inverse spinel nickel gallate (Imma, #74); DFT-PBEsol; volume: 10.1 Å³/atom
Nb2Pt3 (P3m1), at 12 GPa; DFT-r2SCAN; volume: 15.6 Å³/atom
strontium mercury phosphide (Sr₃Hg₂P₄) (C2/m, #12), biaxial ε_∥ = +3%, (010) plane; vdW-DF3-opt2; volume: 25.4 Å³/atom
Ag₄Zn₃ intermetallic (I4/mmm, #139); DFT-PBEsol; volume: 15.4 Å³/atom
yttrium scandium aluminum nitride (Y₃Sc₂AlN₆) (Pmm2, #25); MACE-MPA-0 (machine-learned potential); volume: 12.8 Å³/atom
MgHgZn₂Se₂S₂ (Cm, #8); PET-OMat-S+D3(BJ) (machine-learned potential); volume: 23.3 Å³/atom
Sc₃IrZn₂ intermetallic (I4/mmm, #139), biaxial ε_∥ = +2%, (001) plane; DFT-PBEsol; volume: 17.6 Å³/atom
zinc phosphide (Zn₄P) (Pm3̄m, #221); vdW-DF2; volume: 26.8 Å³/atom
CBr4 (I-42m), at 3 GPa; r2SCAN+D3(BJ); volume: 24.6 Å³/atom [lab value: CBr4 (C2/c) at ambient pressure: volume 31.88 Å³/atom (diffraction)]
Mg₂AgO₆I (R3, #146), R3 ordering, 88% unlike pairs; DFT-PBEsol; volume: 11.6 Å³/atom
ditantalum silicide (Ta₂Si) (I4/mcm, #140); PET-MAD-S 1.6 (machine-learned potential); volume: 16.0 Å³/atom
Cu₄Ag₃Sn₃ intermetallic (P3m1, #156), biaxial ε_∥ = -4.5%, (0001) plane; DFT-r2SCAN; volume: 18.1 Å³/atom
Ti8AgPdZn2 (I4/mmm); DFT-r2SCAN; volume: 16.3 Å³/atom
Zr₃Rh₂PdAlIn₂ (Amm2, #38), biaxial ε_∥ = +1%, (001) plane; DFT-r2SCAN; volume: 18.7 Å³/atom
MgHfZnCd intermetallic (Pmmm, #47); DFT-PBEsol; volume: 18.7 Å³/atom
MoNb₉ intermetallic (P4/mmm, #123); GFN1-xTB (tight binding); volume: 18.7 Å³/atom
NiAs-type beryllium telluride; WC; volume: 18.8 Å³/atom
TiRhAgSn (F-43m); DFT-PBEsol; volume: 16.4 Å³/atom
Ti₄Si₅Ge₃ (Cm, #8); PET-OMat-S (machine-learned potential); volume: 15.1 Å³/atom
NaLa2TlTe4 (P2/m); DFT-r2SCAN; volume: 36.9 Å³/atom
Lu3O4At (P4/mmm); SCAN; volume: 17.1 Å³/atom
Zr3Pd4Si4 (Immm); DFT-r2SCAN; volume: 16.1 Å³/atom
C4H6N4O3Se2 (P-1), at 2 GPa; r2SCAN+rVV10; volume: 10.0 Å³/atom
Ag2Ni (P-3m1); PET-OMat-S (machine-learned potential); volume: 15.4 Å³/atom
ruthenium monophosphide (RuP) (Pnma, #62), at 12 GPa; DFT-r2SCAN; volume: 12.8 Å³/atom
bismuth diselenide (BiSe₂) (C2/m, #12); rev-vdW-DF2; volume: 27.7 Å³/atom
TiSi₃NbC₅ (P3m1, #156), uniaxial strain ∥ [0001]: +0.5%; CHGNet 0.3.0 (machine-learned potential); volume: 11.7 Å³/atom
strontium nitride (SrN₆) (Fddd, #70); PBEsol+D3(BJ); volume: 14.2 Å³/atom
WSn2PtTe8 (P3m1); rev-vdW-DF2; volume: 28.4 Å³/atom
Rh₈Cu intermetallic (I4/mmm, #139); DFT-PBEsol; volume: 13.3 Å³/atom
PtNi₄ intermetallic (Immm, #71); DFT-PBEsol; volume: 11.4 Å³/atom
V₆MoFe intermetallic (Pm3̄, #200); MACE-MPA-0 (machine-learned potential); volume: 13.1 Å³/atom